Calculated properties

| Compound | Space group | System | Method | Remark | Result | measured |
|---|---|---|---|---|---|---|
| LaY2Co4Sn2 | C2/m | - | DFT-PBEsol | - | magnetic moment 0.12 μB/atom | - |
| Be4CdSnS6 | P2/m | - | DFT-PBEsol | - | average volume per atom 15.0 A^3/atom | - |
| MoAs<sub>2</sub> | C2/m, #12 | +2.4% biaxial strain in the (001) plane | DFT-HSE06 | - | electronic DOS in a window of about ±0.2 eV centered on the Fermi energy 0.280 states/eV per atom | - |
| ZnCd<sub>3</sub>SeTe<sub>3</sub> | P3m1, #156 | - | PET-OMat-S (machine-learned potential) | - | average volume per atom 33.0 A^3/atom | - |
| 6R-TaSe<sub>2</sub> | - | - | rVV10 | - | average volume per atom 22.9 A^3/atom | TaSe2 (P63/mmc): volume 21.58 Å³/atom (diffraction) |
| C<sub>6</sub>BrI<sub>2</sub>N<sub>3</sub>O<sub>6</sub> | C2, #5 | - | rVV10 | - | heat of formation -0.04 eV per atom | - |
| CuTbAs<sub>2</sub> | P4/nmm, #129 | -0.75% biaxial strain in the (001) plane | DFT-r2SCAN | - | calculated band gap 0.00 eV | - |
| ZnCdMg<sub>2</sub>Te<sub>4</sub> | P-4m2, #115 | - | DFT-PBEsol | - | average volume per atom 32.2 A^3/atom | - |
| AlGa<sub>4</sub>P<sub>2</sub>As<sub>3</sub> | Imm2, #44 | - | DFT-PBEsol | - | CBM effective mass 0.08 m_0 | - |
| ZnSiO3 | Pnma | - | rigid-ion Morse (force field) | - | average volume per atom 8.6 A^3/atom | ZnSiO3 (C2/c): volume 11.05 Å³/atom (diffraction) |
| Co<sub>2</sub>Ni<sub>3</sub> | Cmmm, #65 | on the lattice of Rh3Co2 | DFT-PBEsol | - | magnetic moment 1.13 μB/atom | - |
| V<sub>4</sub>C<sub>2</sub>SnGe | P-6m2, #187 | - | DFT-HSE06 | - | heat of formation -0.50 eV per atom | - |
| In<sub>2</sub>Hf<sub>3</sub> | R-3m, #166 | at 1 GPa | DFT-PBEsol | - | electronic DOS in a window of about ±0.2 eV centered on the Fermi energy 0.964 states/eV per atom | - |
| Pt<sub>6</sub>MnCr | P4/mmm, #123 | - | GAM | - | magnetic moment 0.91 μB/atom | - |
| MoSc<sub>2</sub>O<sub>6</sub> | I-42m, #121 | - | DFT-HSE06 | - | compression modulus 158 GPa | - |
| BiYO<sub>2</sub>Te | P2<sub>1</sub>/m, #11 | - | optPBE-vdW | - | average volume per atom 21.9 A^3/atom | - |
| CdPb<sub>3</sub>Se<sub>4</sub> | Amm2, #38 | at 2 GPa | r2SCAN+rVV10 | doubtful | k (589 nm) 1.678 | - |
| SnGa<sub>2</sub>NiAg<sub>2</sub>La<sub>3</sub> | Ima2, #46 | - | DFT-HSE06 | - | electronic DOS in a window of about ±0.4 eV centered on the Fermi energy 0.518 states/eV per atom | - |
| Mg<sub>5</sub>OSe<sub>4</sub> | Immm, #71 | - | DFT-PBEsol | - | min. optical phonon freq. at Γ (imag. as negative) -220.5 cm-1 | - |
| Pt<sub>3</sub>Hf | Pm-3m, #221 | on the lattice of CrPt3 | DFT-HSE06 | - | electronic DOS in a window of about ±0.2 eV centered on the Fermi energy 0.043 states/eV per atom; G<sub>VRH</sub> 168.1 GPa; Young's modulus E in the Hill approximation 437.2 GPa; C11 530.9 GPa; C12 282.7 GPa; C44 205.9 GPa | - |
| FeCaSrGeO<sub>6</sub> | F-43m, #216 | on the lattice of SrCaFeSnO6 | DFT-PBEsol | - | magnetic moment 0.40 μB/atom | - |
| MnFe2 | Cmcm | - | DFT-r2SCAN | - | compression modulus 322 GPa | - |
| GaCuMg<sub>2</sub>Se<sub>4</sub> | I-4, #82 | at 6 GPa | DFT-PBEsol | - | strong-absorption edge at α = 10 × 10⁴ cm⁻¹ 2.392 eV; reflectance (589 nm) 25.72 %; refractive index n (λ = 589 nm) 3.045; k (589 nm) 0.191; refractive index n (λ = 193 nm) 2.304; k (193 nm) 2.207 | - |
| MgRb<sub>2</sub>H<sub>4</sub> | I4/mmm, #139 | - | HSE06+BSE | - | E<sub>b</sub> (lowest direct exciton) 0.734 eV; photon energy of the first optically allowed exciton resonance 4.027 eV; index of refraction at 589 nm (excitons included) 2.026 | - |
| Bi<sub>3</sub>SbO<sub>2</sub>S<sub>4</sub> | Cm, #8 | at 1.5 GPa | DFT (LDA) | - | CBM effective mass 0.26 m_0 | - |
| MoCo2Ti | I4/mmm | at 2.5 GPa | DFT-PBEsol | - | electronic DOS in a window of about ±0.2 eV centered on the Fermi energy 1.098 states/eV per atom; Fermi velocity averaged over the Fermi surface 3.415 10⁵ m/s | - |
| Pb<sub>6</sub>V<sub>2</sub>Nb | C222, #21 | - | DFT-PBEsol | - | calculated band gap 0.00 eV | - |
| Y3Ru2Al | P4/mmm | - | DFT-PBEsol | - | C33 126.6 GPa; C44 44.40 GPa; ν<sub>H</sub> 0.297; longitudinal sound velocity v<sub>l</sub> (polycrystalline) 4.833 km s⁻¹; transverse acoustic velocity v<sub>T</sub> in polycrystalline form 2.594 km s⁻¹; Debye temperature (elastic) 316.2 K | - |
| Ga<sub>5</sub>B<sub>3</sub>N<sub>7</sub>P | P3m1, #156 | - | rVV10 | without LO-TO splitting | top zone-centre optical mode 1112 cm-1 | - |
| Cu<sub>3</sub>AgMo<sub>2</sub>Nb<sub>2</sub> | P4mm, #99 | - | DFT (LDA) | - | electronic DOS in a window of about ±0.2 eV centered on the Fermi energy 0.798 states/eV per atom | - |
| Ag9NTe3 | Pm-3m | - | BEEF-vdW | - | heat of formation 0.27 eV per atom | - |
| Ti<sub>2</sub>SiMoC<sub>4</sub> | P3m1, #156 | -3% biaxial strain in the (0001) plane | rMS-RPBEl | - | electronic DOS in a window of about ±0.4 eV centered on the Fermi energy 0.345 states/eV per atom | - |